DFT results

[self-consistent phonons (a learned potential corrected by r2SCAN, on DFT's structure as the potential relaxed it when warm)] Cs2PbSi [I-42d], temperature: 300: minimum static SCPH frequency in the supercell at 300 K with a machine-learned potential corrected to r2SCAN = 14 cm-1, lowest cell-doubling ω_static (SCPH, 300 K, r2SCAN-corrected MLP) = 14 cm-1, static-limit frequency of the softest q = 0 optical phonon at 300 K from SCPH with a machine-learned force field corrected to r²SCAN = 22 cm-1, static frequency of the lowest zone-center optical phonon, if polar, at 300 K (SCPH, r2SCAN-corrected potential) = 22 cm-1, SCPH anharmonicity parameter σ at T = 300 K with quantum nuclear motion, using an interatomic potential corrected to the r2SCAN level = 0.28, SCPH phonon free energy at 300 K using a machine-learned potential corrected to r2SCAN = -86.2 meV per atom
[self-consistent phonons (a learned potential corrected by r2SCAN, on DFT's structure as the potential relaxed it when warm)] NaS2Ta [P63/mmc, no. 194], temperature: 300: minimum static SCPH frequency in the supercell at 300 K with a machine-learned potential corrected to r2SCAN = 28 cm-1, lowest cell-doubling ω_static (SCPH, 300 K, r2SCAN-corrected MLP) = 28 cm-1, static-limit frequency of the softest q = 0 optical phonon at 300 K from SCPH with a machine-learned force field corrected to r²SCAN = 42 cm-1, anharmonicity score σ^A at 300 K from SCPH using an r2SCAN-corrected MLIP = 0.15, equilibrium volume at 300 K (SCPH, r2SCAN-corrected MLIP) = 17.87 Å³ per atom, SCPH phonon free energy at 300 K using a machine-learned potential corrected to r2SCAN = 7.7 meV per atom
[self-consistent phonons (a learned potential corrected by r2SCAN+rVV10, on DFT's structure as the potential relaxed it when warm)] ReS4TcTl2 [P1, no. 1], temperature: 300: minimum static SCPH frequency in the supercell at 300 K with a machine-learned potential corrected to r2SCAN = 3 cm-1, lowest cell-doubling ω_static (SCPH, 300 K, r2SCAN-corrected MLP) = 3 cm-1, static-limit frequency of the softest q = 0 optical phonon at 300 K from SCPH with a machine-learned force field corrected to r²SCAN = 20 cm-1, static frequency of the lowest zone-center optical phonon, if polar, at 300 K (SCPH, r2SCAN-corrected potential) = 20 cm-1, anharmonicity measure σ at 300 K from SCPH with an r2SCAN+rVV10-corrected potential = 0.18, equilibrium volume at 300 K (SCPH, r2SCAN-corrected MLIP) = 23.79 Å³ per atom
[self-consistent phonons (a learned potential corrected by r2SCAN, on DFT's structure as the potential relaxed it when warm)] Cu2H2Pt3Zn [P4/mmm, no. 123], temperature: 300: minimum static SCPH frequency in the supercell at 300 K with a machine-learned potential corrected to r2SCAN = 29 cm-1, lowest cell-doubling ω_static (SCPH, 300 K, r2SCAN-corrected MLP) = 29 cm-1, static-limit frequency of the softest q = 0 optical phonon at 300 K from SCPH with a machine-learned force field corrected to r²SCAN = 52 cm-1, SCPH anharmonicity parameter σ at T = 300 K with quantum nuclear motion, using an interatomic potential corrected to the r2SCAN level = 0.49, equilibrium volume at 300 K (SCPH, r2SCAN-corrected MLIP) = 11.18 Å³ per atom, SCPH phonon free energy at 300 K using a machine-learned potential corrected to r2SCAN = -0.4 meV per atom
[self-consistent phonons (a learned potential corrected by r2SCAN, on DFT's structure as the potential relaxed it when warm)] ReB2-type B2Ru, temperature: 300: minimum static SCPH frequency in the supercell at 300 K with a machine-learned potential corrected to r2SCAN = 110 cm-1, lowest cell-doubling ω_static (SCPH, 300 K, r2SCAN-corrected MLP) = 110 cm-1, static-limit frequency of the softest q = 0 optical phonon at 300 K from SCPH with a machine-learned force field corrected to r²SCAN = 173 cm-1, SCPH anharmonicity parameter σ at T = 300 K with quantum nuclear motion, using an interatomic potential corrected to the r2SCAN level = 0.18, equilibrium volume at 300 K (SCPH, r2SCAN-corrected MLIP) = 8.95 Å³ per atom, SCPH phonon free energy at 300 K using a machine-learned potential corrected to r2SCAN = 72.7 meV per atom [experimental value: B2Ru (Pmmn): volume 8.97 Å³/atom (diffraction)]
[self-consistent phonons (a learned potential corrected by r2SCAN+rVV10, on DFT's structure as the potential relaxed it when warm)] AlAs3HgSi5 [P1, no. 1], temperature: 300: minimum static SCPH frequency in the supercell at 300 K with a machine-learned potential corrected to r2SCAN = 37 cm-1, lowest cell-doubling ω_static (SCPH, 300 K, r2SCAN-corrected MLP) = 40 cm-1, static-limit frequency of the softest q = 0 optical phonon at 300 K from SCPH with a machine-learned force field corrected to r²SCAN = 62 cm-1, static frequency of the lowest zone-center optical phonon, if polar, at 300 K (SCPH, r2SCAN-corrected potential) = 62 cm-1, anharmonicity measure σ at 300 K from SCPH with an r2SCAN+rVV10-corrected potential = 0.19, equilibrium volume at 300 K (SCPH, r2SCAN-corrected MLIP) = 22.11 Å³ per atom